Simulation summary

In experiments on CsGeSe4Sm (P212121), the band gap is 2.2 eV. Calculations on orthorhombic CsGeSe$_{4}$Sm (space group P2$_{1}$2$_{1}$2$_{1}$) with revPBE (remark: 4f levels left out) yield a calculated band gap of 1.73 eV. As measured, HgIn2S4 (Fd-3m) has a band gap of 2.0 eV (spinel, 300 K, direct, optical). With r2SCAN's gap plus its shift to 300 K, by r2SCAN's harmonic phonons, and in part a learned potential's expansion of a structure that it relaxed and DFT didn't, we obtain for mercury indium sulfide thiospinel (based on the r2SCAN crystal structure) a calculated band gap of 0.71 eV. Calculations on scheelite-type europium(II) tungstate with HSE06+D3 (remark: D3 may have made this false) yield a calculated band gap of 1.99 eV. Experimentally, GaSb (F-43m) has a band gap of 0.81 eV (zincblende, 4 K). With DD-RSH-CAM with spin-orbit coupling, we obtain for zinc-blende GaSb (space group F-43m) (on the r2SCAN+rVV10 structure) a calculated band gap of 0.75 eV. When BiTaO4 (phase not stated) is measured, the band gap is 2.7 eV. With optB86b-vdW, we obtain for orthorhombic bismuth tantalate (space group Pnna) a calculated band gap of 3.00 eV. With hybrid DFT (HSE06), we obtain for monoclinic BiCdClO$_{2}$ (space group P2$_{1}$/m) a calculated band gap of 4.00 eV. With HSEsol, we obtain for IrSb3 (space group Im-3) a calculated band gap of 0.82 eV. Calculations on trigonal titanium dibromide (space group P$\bar{3}$m1) with DFT (r2SCAN) yield a calculated band gap of 0.86 eV. When Mg3N4SiSr (I41/a) is measured, the optical gap is 3.9 eV (tetragonal, UCr4C4-type). With r2SCANh, we obtain for tetragonal Mg$_{3}$N$_{4}$SiSr (space group I4$_{1}$/a) a calculated band gap of 3.87 eV. Experiment gives Ba2InSbSe5 (Cmc21) a band gap of 1.92 eV (powder). Calculations on orthorhombic Ba$_{2}$InSbSe$_{5}$ (space group Cmc2$_{1}$) with r2SCAN+D4 yield a calculated band gap of 1.15 eV. Experiment gives Ba5Nb4O15 (P-3m1) a band gap of 3.8 eV. With r2SCAN0, we obtain for trigonal Ba$_{5}$Nb$_{4}$O$_{15}$ (space group P$\bar{3}$m1) (based on the r2SCAN crystal structure) a calculated band gap of 5.19 eV. Measurements on Cr23C6 (Fm-3m) find a band gap of 0 eV (metallic, no gap). With DFT (PBEsol), we obtain for Cr23C6 (space group Fm-3m) a calculated band gap of 0.00 eV. Calculations on half-Heusler CoHfSb with r2SCAN0 yield a calculated band gap of 2.27 eV. When ZnGa2Se4 (I-4) is measured, the band gap is 2.2 eV (defect chalcopyrite, 298 K, approximate). Calculations on defect chalcopyrite zinc gallium selenide with DFT (PBE) yield a calculated band gap of 1.37 eV. With hybrid DFT (HSE06), we obtain for triclinic InP$_{2}$Se$_{6}$Tl (space group P$\bar{1}$) (at the r2SCAN+rVV10 geometry) a calculated band gap of 2.17 eV. When GdMnO3 (Pnma) is measured, the optical gap is 1.2 eV (roughly, taken as an indirect gap, at an unstated temperature, from a Tauc plot of absorption, on a sol-gel sample). With vdW-DF2, we obtain for orthorhombic gadolinium manganite a calculated band gap of 0.79 eV.